[LDA] Ga7N2P5 [No. 160], ε_biax = +0.5% in the (0001) plane: computed band gap = 0.0 eV
[PET-MAD-S 1.6 (machine-learned potential)] CaGa4O7 [No. 15], -3% axial strain in the [001] direction: energy relative to the unstrained cell = 5.819 meV/atom, uniaxial stress, positive in tension = -4.495 GPa
[PET-OMat-S (machine-learned potential)] α-Ga2O3, ε_biax = -0.5% in the (11-20) plane: energy relative to the unstrained cell = 0.526 meV/atom, mean in-plane stress, positive in tension = -1.698 GPa
[mBJ] CdO4Zn3 [No. 215]: mean electron effective mass = 0.31 electron masses
[r2SCAN] AlAsPSb [No. 156]: volume = 28 Å³ per atom
[PBEsol] rhombohedral Al4C3, +2% axial strain in the [0001] direction: lattice constant a = 3.331 Å, lattice constant c = 25.49 Å, density = 2.928 g/cm³, mean distance to the nearest neighbour = 1.981 Å, shortest distance from C to its first shell of neighbours = 1.946 Å, longest distance from C to its first shell of neighbours = 2.220 Å [observed: unstrained Al4C3 (9R, R-3m): a = 3.33, c = 24.89 Å (X-ray diffraction); unstrained Al4C3 (D71, R-3m): density = 2.95 g/cm³]
[optB88-vdW] Al3As5Ga2 [No. 160]: lowest optical phonon at the zone centre (negative if imaginary) = 48.74 cm⁻¹
[PBEsol] Na2TaNbO6 [Pm]: formation energy = -2.7 eV per atom
[PBE] InGaAlP3 [P3m1], -2% biaxial strain in the (0001) plane: energy relative to the unstrained cell = 9.236 meV/atom, mean in-plane stress, positive in tension = -3.358 GPa
[PBEsol] TlGaPAs [Pmm2], -1% uniaxial strain along [001]: volume = 25 Å³ per atom
[PET-OMAD-S+D3(BJ) (machine-learned potential)] S4SnTi [No. 156]: lowest optical phonon at the zone centre (negative if imaginary) = 37.36 cm⁻¹
[PBEsol] wurtzite MgTe, ε_biax = -0.5% in the (0001) plane: hole mass (harmonic mean over directions) = 0.439 m_e
[PET-OMAD-S (machine-learned potential)] ScInN2 [Cm]: volume = 12 Å³ per atom
[EAM (force field)] Co [No. 225]: bulk modulus = 176 GPa [observed: bulk modulus = 187 GPa (fcc)]
[PBEsol] GeMgN2 [No. 156]: lowest optical phonon at the zone centre (negative if imaginary) = 153.9 cm⁻¹
[SevenNet-0 (machine-learned potential)] Cr3N8Nb2Ti3 [No. 6]: volume = 10 Å³ per atom
[PBE] Al2InN4Sc [No. 6]: formation energy = -1.0 eV per atom
[PBE] SiSn [No. 194]: elastic constant C13 = 51.76 GPa, elastic constant C33 = 104.3 GPa, elastic constant C44 = 30.30 GPa, Poisson's ratio (Hill average) = 0.329, longitudinal speed of sound in a polycrystal = 4.125 km/s, transverse speed of sound in a polycrystal = 2.082 km/s
[LDA] MoSe4Zr [No. 187]: formation energy = -0.9 eV per atom
[PBE+D3] K2AuP [Cmcm]: computed smallest direct gap = 0.912 eV
[PBE+D3(BJ)] InGa7Se7S [P3m1], +2.25% shear strain between [1-100] and [0001]: computed band gap = 0.8 eV
[r2SCAN+SOC] epsilon-NTa [No. 189]: density of states within about 0.2 eV of the Fermi level = 0.087 states/eV per atom
[HSE06@PBE] Ba2OTe [No. 166]: computed smallest direct gap = 2.350 eV [observed: Ba2OTe (P4/nmm): band gap = 2.93 eV (single crystal, optical absorption edge)]
[PBEsol] BaNbO6PbZr [No. 216]: lattice constant a = 8.222 Å, density = 7.464 g/cm³, mean distance to the nearest neighbour = 2.201 Å